Simulation summary

We ran DFT (PBEsol) on Cs2NaLi2Br5 [P-1] and found that its total-energy difference E − E(ordered C2/m) is 29.64 meV per atom.
When Pt4Cu3Al [I4/mmm, tetragonal] ((001) plane strained biaxially by -1%) is calculated with DFT (PBEsol), the mean density of states in a window of roughly ±0.2 eV centred on E_F is 0.404 states/eV per atom, the strain-induced change in total energy is 1.449 meV per atom and the average in-plane normal stress (+ tensile, − compressive) is -1.844 GPa.
When Fe2Co4AlZn [P4/nmm, tetragonal] is calculated with DFT (PBEsol), the mean density of states in a window of roughly ±0.4 eV centred on E_F is 0.515 states/eV per atom, the spin polarization around the Fermi energy is -8.29 % and the highest spin moment of any atom is 2.643 Bohr magnetons.
When ZrTi3Si3Ge [Pm, monoclinic] is calculated with LAK (remark: doubtful: it includes the strain energy of another functional's geometry), the formation energy from the elements is -0.69 eV per atom.
We ran MACE-MPA-0+D3(BJ) (machine-learned potential) on Rb3ClBr2 [P-3m1, trigonal] (using the Cs3ClBr2 cell parameters) and found that its G_VRH is 5.21 GPa, its VRH Young's modulus is 12.39 GPa, its c11 is 13.51 GPa, its c12 is 3.24 GPa, its c13 is 3.21 GPa and its c33 is 13.16 GPa.
We ran DFT (PBEsol) on brownmillerite Sr2In2O5 [Ima2] (-0.5% uniaxial strain along [010]) and found that its electron effective mass is 0.30 m0.
We ran MACE-MPA-0 (machine-learned potential) on La2TaNbO8 [P2, monoclinic] (+2.25% [100]/[010] shear strain) and found that its strain-induced change in total energy is 1.129 meV per atom and its shearing stress is 1.141 GPa.
We ran rVV10 on C54H58Sn2 [P-1, triclinic] and found that its V/N is 9.2 Å³/atom.
When Hf3S3Se2Te [P3m1, trigonal] is calculated with optB88-vdW, the mean density of states in a window of roughly ±0.2 eV centred on E_F is 0.170 states/eV per atom.
We ran DFT (PBEsol) on V3Fe4Ga [Pmmm, orthorhombic] and found that its G_VRH is 92.06 GPa, its VRH Young's modulus is 245.1 GPa, its Poisson's ratio (Voigt–Reuss–Hill average) is 0.331, its polycrystalline longitudinal elastic wave velocity v_l is 6.685 km/s, its v_t (polycrystal) is 3.360 km/s and its Debye temperature Θ_D from the average sound velocity is 499.2 K.
When AuCu2Al3 [P4/mmm] is calculated with HSEsol, the mean density of states in a window of roughly ±0.2 eV centred on E_F is 0.146 states/eV per atom.
We ran DFT (PBEsol) on UBiTe [P4/nmm, tetragonal] (under biaxial strain of +3% in the (001) plane, other dimensions fixed) and found that its total magnetic moment per atom is 0.89 μ_B/atom. In experiments on unstrained UBiTe (P4/nmm), the saturation moment per atom is 0.7333 μB (single crystal, along c, 2 K, VSM magnetisation against field).